Simulation summary

r2SCAN+rVV10 run on NaAg₅Se in P4/nmm finished: calculated energy gap = 0.00 eV
r2SCAN+rVV10 run on CsRh₂Ge₂ in I4/mmm finished: heat of formation = -0.45 eV atom⁻¹
r²SCAN run on LiPd₂Ga₃ in P3̄m1 finished: shear modulus = 33 GPa, Young modulus = 90 GPa
a calculation of effective masses (r2SCAN on HSE06's structure, without spin-orbit coupling) run on Li₅AlS₄ in P2₁/m finished: magnitude of the exchange splitting of the valence band edge = 0.00 eV
r²SCAN run on TiGeO₄ in I4̄m2 finished: hydrostatic piezoelectric strain constant = 0.0 pC/N, maximum shear piezoelectric coefficient = 5.5 pC/N, highest piezoelectric coupling k² for thickness-shear vibration = 1.4 %
GGA-PBEsol run on NaBe2As2 in I4/mmm, wavelength: 633, thickness: 10 finished: reflectivity difference ΔR between polarisations at λ = 633 nm = 54 points
r²SCAN run on Heusler Rh2CuSn in Fm-3m finished: bulk modulus B = 200 GPa
r²SCAN run on ThCoSi₂ in Cmcm finished: spectral width of the hyperbolic region = 0.00 eV, C* (CIE L*C*h) = 3, CIELAB L* = 75, a* (redness/greenness) = 0.00, CIELAB b* = 3, smallest principal plasma frequency ħω_p = 2.52 eV
GGA-PBEsol run on Pa₇Fe in Cmcm finished: density = 15.63 g/cc, density of states at the Fermi energy = 1.68 per eV per atom
the Bethe-Salpeter equation (on r2SCAN's bands, from G0W0's gap) run on KNaLi₁₂S₇ in P6̄, gap: G0W0 finished: calculated excitation energy of the lowest bright exciton (using the G0W0 quasiparticle gap) = 5.35 eV
HSE run on Ge₃As₂Te₆ in R3̄m finished: calculated energy gap = 0.39 eV
r²SCAN run on BaAuH in R-3m finished: magnetic moment per atom = 0.00 Bohr magnetons per atom
r²SCAN run on KP₂N₃F₂ in Pnc2 finished: magnetic moment per atom = 0.00 Bohr magnetons per atom
r2SCAN, from the Fermi surface run on LiCaGe in Pnma finished: average plasma frequency = 2.87 eV
r2SCAN+rVV10 run on Sb₂O₃ in Ama2 finished: formation energy with respect to competing phases = 34 meV atom⁻¹
GW (G0W0 from r2SCAN) run on LiSi2As3 in Cmc21 finished: calculated energy gap = 1.94 eV
r²SCAN run on Zr₂CuSi₄ in Cmcm finished: magnetic moment per atom = 0.00 Bohr magnetons per atom
r2SCAN+rVV10 run on NbOF₃ in Cm finished: lowest optical phonon frequency = 80 cm-1, total hyperbolic bandwidth = 681 cm-1
r²SCAN run on Sr₃PbS₄ in Pm3̄m finished: mean effective mass m* of the heavier charge carrier = 0.24 m₀
RPBE against the same mixture run on TiSiS in P4/nmm, compare: mixture finished: E_RPBE(compound) − E_RPBE(competing-phase mixture) = 58 meV atom⁻¹
r2SCAN+D4 run on Bi2S3 in P-3m1 finished: volume per atom = 26.7 Å3/atom; vs lab value: Bi2S3 (Pnma): volume 25.35 Å³/atom (diffraction)
r²SCAN run on α-LiSiON finished: density = 2.76 g/cc, formation energy with respect to competing phases = -15 meV atom⁻¹, atomization energy per atom = 5.51 eV atom⁻¹
r²SCAN run on Ca2La3N3H4 in R-3m (remark: the magnetic order is undecided) finished: maximum magnetic moment on an individual atom = 0.30 Bohr magnetons, magnetization = 0.02 T, abs((N_↑ − N_↓)/(N_↑ + N_↓)) at EF = 54 %, ferromagnetic stabilization energy relative to the lowest competing magnetic order = 1 meV per magnetic atom
r2SCAN+rVV10 run on ThP₂S₆ in P4₂/m finished: four-phonon contribution to the total scattering rate of heat-carrying phonons at 300 K (BTE, r2SCAN) = 20 %, κL along the highest-κ direction at 300 K (r2SCAN, BTE) = 2.15 W/mK